Within PBEsol, rhombohedral Cd1 Mg1 O4 Zn2 (R3m) (+3% biaxial strain in the (11-20) plane, other dimensions held) is found to have an elastic strain energy of 19.16 meV per atom and a mean biaxial stress (tension positive) of 7.761 GPa.

Nb5Ge3 (I4/mcm) (-0.5% biaxial strain in the (100) plane) was studied in PET-MAD-S 1.6 (machine-learned potential), where its volume equals 16.7 Å³/atom.

tetragonal Ag1 In4 Ta5 (P4/mmm) was studied in r2SCAN, where its spectral reflectance at 589 nm equals 52.33 %, its optical constant n at 589 nm equals 2.576, its imaginary part of the refractive index at 589 nm equals 2.971, its optical constant n at 193 nm equals 1.977 and its imaginary part of the refractive index at 193 nm equals 2.685.

triclinic C<sub>9</sub>H<sub>5</sub>N (P-1) (+1.5% biaxial strain in the (001) plane) was studied in rVV10, where its elastic strain energy equals 0.261 meV per atom and its mean biaxial stress (tension positive) equals 0.253 GPa.

Within HSE06, RuIrNi3Al5 (Cm) is found to have a formation energy of -0.65 eV per atom.

trigonal As1 In6 N5 (P31m) was studied in TASK, where its electron effective mass equals 0.04 m0.

Within r2SCAN, orthorhombic Ca2 N3 P1 (Cmce) is found to have a cell parameter a of 5.184 angstrom, a cell length b of 10.32 angstrom, a cell parameter along the c axis of 11.27 angstrom, a crystal density of 3.374 g/cc and an average nearest-neighbor distance of 1.903 angstrom. Experiment gives it a = 5.199, b = 10.315, c = 11.283 Å (single crystal, 293 K, single-crystal X-ray diffraction, on the paper's own axes).

Within GW (G₀W₀@PBEsol), rhombohedral Al7 As2 Sb5 (R3m) is found to have a theoretical min. direct gap of 1.255 eV.

monoclinic C<sub>6</sub>H<sub>8</sub>N<sub>2</sub>O<sub>3</sub> (C2/c) (at 6 GPa) was studied in r2SCAN+D3(BJ), where its volume equals 7.2 Å³/atom. Experimentally, C6H8N2O3 (C2/c) at ambient pressure has a volume of 9.15 Å³/atom (120 K, diffraction).

Within SevenNet-l3i5 (machine-learned potential), VNi2Si3 (I-42d) is found to have a volume of 13.3 Å³/atom.

Within SevenNet-0 (machine-learned potential), trigonal Co8 Ir1 Rh1 (P3m1) (remark: without LO-TO splitting) is found to have a highest Γ-point phonon frequency of 322 cm^-1.

cubic Fe6 Ni1 Pt1 (Fm-3m) (+2.25% biaxial strain in the (110) plane) was studied in BEEF-vdW, where its total magnetic moment per atom equals 2.08 μ_B/atom.

orthorhombic As3 Cs1 Mg1 Zn3 (Pmm2) (on the lattice of CsCdZn3As3) was studied in HSE06, where its onset of the high-absorption region (α ≥ 10/μm) equals 2.607 eV, its spectral reflectance at 589 nm equals 31.17 %, its optical constant n at 589 nm equals 3.522, its imaginary part of the refractive index at 589 nm equals 0.143, its optical constant n at 193 nm equals 1.165 and its imaginary part of the refractive index at 193 nm equals 2.398.

tetragonal Bi4 Cu1 Pd3 Sr2 (P-4m2) (-2.4% uniaxial strain along [100]) was studied in r2SCAN, where its average DOS within approximately ±0.2 eV of the Fermi level equals 0.432 states/eV per atom and its uniaxial stress (tension positive) equals -0.851 GPa.

trigonal C4 Hf1 Si1 V2 (P3m1) (at 8 GPa) was studied in LDA, where its theoretical bandgap energy equals 0.00 eV.

Within rVV10, La2SeO5 (Aem2) (remark: doubtful) is found to have a hole effective mass (harmonic mean over directions) of 5.691 m0.

orthorhombic Al1 Co1 Ge1 (Pnma) was studied in WC, where its average DOS within approximately ±0.4 eV of the Fermi level equals 0.526 states/eV per atom.

Within PET-OMAD-S (machine-learned potential), HfZr3Mo2Si4 (Amm2) (+2% biaxial strain in the (001) plane) is found to have a volume of 17.1 Å³/atom.

Within SOGGA, trigonal Br6 K1 V2 (P-31m) (spins alternating (11-20) planes) (remark: doubtful: it includes the strain energy of another functional's geometry) is found to have a ΔE with respect to the FM-initialized state of 22.83 meV per V atom.

Within r2SCAN, RhAuCu4 (Pmmm) is found to have a largest Au–ligand distance in the first coordination shell of 2.794 angstrom.

Within TM, hexagonal Hf1 Se6 Zr5 (P-62m) is found to have a volume of 22.2 Å³/atom.

Within r2SCAN, hexagonal Ag1 Cu1 Rb2 Te2 (P-6m2) is found to have a formation energy of -0.71 eV per atom.

Within r2SCAN, Ba5CuZn4 (P4/mmm) is found to have a volume of 33.2 Å³/atom.

Ba4YBiO8 (Cmmm) was studied in LDA (remark: doubtful: it includes the strain energy of another functional's geometry), where its formation energy equals -2.79 eV per atom.

Within PBEsol+DMFT, MgNbRuAl (F-43m) is found to have a maximum long-time d-shell magnetic moment in the paramagnetic phase of 0.024 Bohr magnetons and a maximum instantaneous local moment of a d shell of 1.740 Bohr magnetons.

Within LDA, cubic Pu1 Si3 (Pm-3m) (remark: not the ground state; doubtful) is found to have an average DOS within approximately ±0.2 eV of the Fermi level of 1.671 states/eV per atom.

Within r2SCAN, monoclinic Cr1 N4 Sc3 (P2/c) (remark: not the ground state) is found to have a volume of 10.8 Å³/atom.

Within PBEsol, cubic Laves phase HoAl<sub>2</sub> (remark: not the ground state) is found to have an average DOS within approximately ±0.2 eV of the Fermi level of 5.449 states/eV per atom, a spin polarization near E<sub>F</sub> of -88.58 % and a largest single-site spin moment (m<sub>max</sub>) of 3.541 Bohr magnetons. Measurements on it find an ordered moment of 8.6 μB (for Ho, polarized neutron diffraction).

rhombohedral C1 N2 Zn1 (R-3m) (+2% uniaxial strain along [1-100], other dimensions held) was studied in rev-vdW-DF2, where its theoretical bandgap energy equals 1.92 eV. Experimentally, unstrained C1 N2 Zn1 (I-42d) has a band gap of 4.32 eV (indirect gap).

Na2CuSnCl6 (R3) (at 1 GPa) was studied in PBEsol, where its volume equals 22.8 Å³/atom.

Pt4CuZn3 (I4/mmm) (+1.5% biaxial strain in the (110) plane) was studied in r2SCAN, where its volume equals 14.3 Å³/atom.

tetragonal As1 Cu3 S4 (I-42m) (at 6 GPa) was studied in v2-sregTM (remark: doubtful: the gap is so narrow that the bands may be crossed or inverted), where its theoretical min. direct gap equals 0.279 eV. In the lab, As1 Cu3 S4 (I-42m) at ambient pressure shows a band gap of 1.2 eV.